Computed values

Compound, Space group, Case, Theory, Remark, Volume [Å³ per atom], measured
Fe2Sb3, R-3c, -, DFT-HSE06, doubtful, 22.2, -
W3Ti2O12, Pbcn, -, DFT-PBEsol, -, 17.2, -
CaAs, Fm-3m, -, MS-PBEl, -, 28.0, CaAs (P-62m): volume = 26.39 Å³/atom (diffraction)
W2ZnLa2Pb2O12, R-3, -, DFT-r2SCAN, -, 13.1, -
ordered Sc3Te0.5Se0.5, Amm2, +3% biaxial strain in the (001) plane, DFT-HSE06, -, 23.4, -
rock-salt tin selenide, Fm-3m, +2.25% biaxial strain in the (111) plane, rMS-RPBEl, -, 28.0, unstrained SnSe (Fm-3m): volume = 27.27 Å³/atom (diffraction)
AuHf3N, Pm-3m, +2% biaxial strain in the (110) plane, DFT-PBEsol, -, 16.9, -
Fe3Pb4O8F, P4/mmm, at 3 GPa, DFT-r2SCAN, -, 13.9, -
C4H9N5, C2/c, -1% biaxial strain in the (001) plane, PET-MAD-S 1.6+D3(BJ) (machine-learned potential), -, 8.5, "unstrained C4H9N5 (C2/c): volume = 8.69 Å³/atom (150 K, diffraction)"
Al3Ga4N7, R3m, -, DFT-r2SCAN, -, 8.9, -
Ca3PBrCl2, P4/mmm, -, revTPSS, -, 27.3, -
PoSe3, Im-3m, -, PET-MAD-S 1.6 (machine-learned potential), -, 26.0, -